compound	space group	lab value	theory	result
MgSbSe2I	C2/m	-	r²SCAN+rVV10	mean refractive index change per unit pressure 53.19 10⁻³ per GPa; max. stress optical coefficient (SOC) 41.5 per TPa; highest AO figure of merit for longitudinal acoustic waves 184.24 10⁻¹⁵ s³/kg; highest value of the Brillouin figure n⁷p²/(ρv) 4394.1 10⁻⁹ m² s/kg
Al2C	Fm-3m	-	r²SCAN	volume 12.8 A^3/atom
NaLi5Sn4	R3m	volume = 20.31 Å³/atom (diffraction)	r²SCAN	volume 22.3 A^3/atom
Mn3SeS2	I4/mmm	-	HSE	calculated energy band gap 2.57 eV